First-principles data

Q: What does r²SCAN+D4 give for monoclinic N₂S₃O₂·H₂O [Cm]?
A: The density is 2.05 g cm⁻³ and the decomposition energy (negative if stable) is 290 meV per atom.

Task: estimate the r2SCAN meta-GGA result for KTiO2 [R-3m].
Answer: heat of formation -2.59 eV atom⁻¹

Task: estimate the DFT (PBE) result for tetragonal UNI [P4/nmm].
Answer: mean atomic volume 26.5 Å³/atom
In the lab, it shows a volume of 24.43 Å³/atom (diffraction).

Q: What does r2SCAN meta-GGA give for tetragonal CaCu₂O₂ [I4₁/amd]?
A: The heat of formation is -1.54 eV atom⁻¹.

Task: estimate the r²SCAN+rVV10 result for tetragonal Lu₂O₂(SO₄) (lutetium oxysulfate) [I-42m].
Answer: total magnetic moment per atom 0.00 μ_B/atom

Q: What does r2SCAN meta-GGA give for Ca6La2O9 [P-31m]?
A: The heat of formation is -3.26 eV atom⁻¹.

Task: estimate the r²SCAN+rVV10 result for KRuCl6 [F-43m].
Answer: maximum on-site magnetic moment 1.79 μB, magnetisation μ0M 0.00 T and ferromagnetic stabilization energy relative to the lowest competing magnetic order -24.1 meV per magnetic atom

Q: What does DD-r²SCANH with spin-orbit coupling give for ScNb7O12 [R3]?
A: The calculated band-gap energy is 1.70 eV.

Q: What does the RPA on formation and cohesion (on PBEsol's orbitals) give for 2H-calcium digermanide?
A: The RPA atomization energy per atom is 3.42 eV atom⁻¹ and the random-phase-approximation (RPA) formation energy is -0.48 eV atom⁻¹.

Q: What does an optimally tuned hybrid (PBE-based, with a spin-orbit correction) give for orthorhombic SrBiO₂Cl [Cmcm]?
A: The calculated difference between the minimum direct gap and the fundamental gap with the optimally tuned hybrid functional is 0.07 eV.

Q: What does r²SCAN+U give for monoclinic Co₂WCl₇ [Pm]?
A: The mean atomic volume is 28.1 Å³/atom.

Q: What does r2SCAN meta-GGA give for monoclinic KMoF₄ [C2/c]?
A: The mean atomic volume is 16.1 Å³/atom.

Q: What does r2SCAN meta-GGA give for tetragonal Tl₂Ba₂CaCu₂O₈ (Tl-2212) [I4/mmm]?
A: The maximum on-site magnetic moment is 0.44 μB, the magnetisation μ0M is 0.00 T, the absolute value of the spin polarization at EF is 0.0 % and the ferromagnetic stabilization energy relative to the lowest competing magnetic order is -33 meV per magnetic atom.

Q: What does r2SCAN meta-GGA give for Fe3O3(BO3) [P63/m]?
A: The total magnetic moment per atom is 0.00 μ_B/atom.

Task: estimate the r²SCAN+rVV10 result for hexagonal Cs₂Nb₃Tc₃Te₆ [P-6].
Answer: total magnetic moment per atom 0.00 μ_B/atom

Q: What does r2SCAN meta-GGA give for orthorhombic RbRuO₄ [Pnma]?
A: The heat of formation is -1.22 eV atom⁻¹.